Compound & Symmetry & Case & Functional & Remark & Result & experiment \\
\hline
orthorhombic SnGe3O8 & Cmmm, no. 65 & ε = -4.5% along [001], all other strain components zero & DFT-PBE & - & hole effective mass (harmonic mean over directions) 1.395 m_0; energy difference ΔE with respect to the unstrained lattice 34.50 meV/atom; σ (uniaxial, tension positive) -24.22 GPa & - \\
tetragonal Ba2HfNbO6 & P4/mmm, no. 123 & - & SevenNet-0 (machine-learned potential) & - & mean atomic volume 14.6 Å³/atom & - \\
tetragonal AuScO2 & P4/mmm, no. 123 & - & DFT-r2SCAN & - & DOS within ~0.2 eV of E_F 0.471 states/eV per atom; average Fermi velocity 2.557 10⁵ m/s & - \\
TiO2-II & Pbcn, no. 60 & - & PBEsol0 & - & calculated smallest valence-to-conduction band gap at the same k-point 5.000 eV & TiO2 (anatase, I41/amd): smallest direct gap 3.98 eV (experiment quoted from earlier work) \\
AlBAsSb & R3m & +1.5% biaxial strain in the (0001) plane & PBE+D3(BJ) & - & DOS within ~0.2 eV of E_F 0.160 states/eV per atom; average Fermi velocity 3.772 10⁵ m/s; energy difference ΔE with respect to the unstrained lattice 2.751 meV/atom; average in-plane stress (tensile positive) 1.536 GPa & - \\
trigonal Y2AlN3 & P-3m1, no. 164 & - & DFT-PBE & - & mean atomic volume 12.6 Å³/atom & - \\
orthorhombic ScLiSTe & Pmm2, no. 25 & - & DFT-r2SCAN & - & calculated E_gap 0.22 eV & - \\
orthorhombic Pb2SSe & Pmmn, no. 59 & in the Sn2SSe lattice & DFT-PBEsol & - & lowest zone-center optical phonon frequency (negative if imaginary) 35.46 cm-1 & - \\
C54 TiSi2 & - & biaxially strained by +1.5% in the (001) plane & SevenNet-l3i5 (machine-learned potential) & - & energy difference ΔE with respect to the unstrained lattice 5.325 meV/atom; average in-plane stress (tensile positive) 3.917 GPa & - \\
FePtSb & P-62m & at 6 GPa & DFT-PBE & - & unit-cell edge length c 2.973 Å; theoretical density 12.69 g cm⁻³; mean nearest-neighbour distance 2.667 Å; shortest Sb–neighbor distance in the first coordination shell 2.621 Å; maximum first-shell Sb–neighbour separation r_max 2.973 Å; dilatation ΔV/V -4.788 % & - \\
cubic CsPbF3 & Pm-3m, no. 221 & under 2 GPa pressure & PET-MAD-S 1.6+D3(BJ) (machine-learned potential) & - & polycrystalline longitudinal sound velocity 3.605 km s⁻¹; isotropic aggregate V_S 1.765 km s⁻¹; Debye temperature (elastic) 212.6 K & - \\
orthorhombic InBPSb & Pmm2, no. 25 & - & DFT-HSE06 & - & calculated E_gap 0.00 eV & - \\
YAuOS & P3m1 & - & DFT-PBE & - & calculated smallest valence-to-conduction band gap at the same k-point 1.145 eV & - \\
GeS & - & two-dimensional crystal, uniaxial ε = +0.75% along the shortest lattice translation & DFT-PBE & - & lowest zone-center optical phonon frequency (negative if imaginary) 86.00 cm-1 & - \\
orthorhombic SiO2 & Pna21, no. 33 & biaxially strained by -3% in the (001) plane & non-SCC DFTB (tight binding) & - & mean atomic volume 13.2 Å³/atom & unstrained SiO2 (P3221): volume 12.56 Å³/atom (298 K, diffraction) \\
rhombohedral CdGa2PbO6 & R-3, no. 148 & under 3 GPa pressure & DFT-r2SCAN & doubtful & hole effective mass (harmonic mean over directions) 2.118 m_0 & - \\
rock-salt LaSe & Fm-3m & - & DFT (LDA) & without LO-TO splitting & highest phonon wavenumber at q = 0 (without LO–TO splitting) 191 cm-1 & - \\
monoclinic TaPtTe4 & P2/m, no. 10 & - & optB88-vdW & - & heat of formation -0.21 eV/atom & - \\
TiMoRu3Ir3 & P4mm & - & MACE-MPA-0 (machine-learned potential) & - & bulk modulus B_0 299 GPa & - \\
orthorhombic Ti3VO8 & Immm, no. 71 & -1% [010] uniaxial strain & CHGNet 0.3.0 (machine-learned potential) & - & energy difference ΔE with respect to the unstrained lattice 0.535 meV/atom; σ (uniaxial, tension positive) -1.551 GPa & - \\
polarite (BiPd) & - & biaxially strained by +1% in the (001) plane & DFT-PBE & - & DOS within ~0.4 eV of E_F 0.473 states/eV per atom; average in-plane stress (tensile positive) 0.980 GPa & - \\
trigonal CoNiSe2 & P-3m1, no. 164 & - & DFT-PBEsol & - & unit-cell parameter a 3.613 Å; unit-cell edge length c 5.085 Å; theoretical density 7.962 g cm⁻³; mean nearest-neighbour distance 2.427 Å; shortest Co–neighbor distance in the first coordination shell 2.411 Å; maximum first-shell Co–neighbour separation r_max 2.542 Å & - \\
MgZn5S6 & Cm & +3% uniaxial strain along [001], other dimensions held & DFT-PBE & - & calculated smallest valence-to-conduction band gap at the same k-point 2.025 eV & - \\
tetragonal MnFePt6 & P4/mmm, no. 123 & biaxially strained by +3% in the (001) plane & WC & - & net magnetization 1.11 μB/atom & - \\
tetragonal CsO2 & - & biaxially strained by -2% in the (001) plane & SevenNet-l3i5 (machine-learned potential) & - & lowest zone-center optical phonon frequency (negative if imaginary) 100.2 cm-1 & - \\
cubic Na3YF6 & Fm-3m, no. 225 & - & AM05 & doubtful & hole effective mass (harmonic mean over directions) 4.505 m_0 & - \\
orthorhombic BaSrHfZrO6 & Pmmm, no. 47 & - & DFT-PBE & doubtful & hole effective mass (harmonic mean over directions) 1.253 m_0 & - \\
zinc-blende AlAs & - & - & PBE+D3 & - & mean clamped-ion dielectric constant 9.356; polarization-averaged long-wavelength refractive index 3.059; birefringence (n_e − n_o) 0.000 & electronic permittivity 8.16 (300 K), refractive index 2.98 (at 870 nm) \\
monoclinic InGaO3 & C2/m & - & DFT-PBE & - & mean atomic volume 12.9 Å³/atom & InGaO3 (P63/mmc): volume 11.42 Å³/atom (diffraction) \\
orthorhombic PtPdSi2 & Pmn21, no. 31 & - & DFT-PBE & - & DOS within ~0.4 eV of E_F 0.265 states/eV per atom; energy relative to the P21/m ordering 3.788 meV/atom & - \\
tetragonal MnFe6Pt2Pd & P4mm, no. 99 & +0.5% [001] uniaxial strain & DFT-PBEsol & - & mean atomic volume 12.3 Å³/atom & - \\
PbWS3Se & P3m1 & at 3 GPa & DFT-r2SCAN & - & DOS within ~0.2 eV of E_F 0.562 states/eV per atom & - \\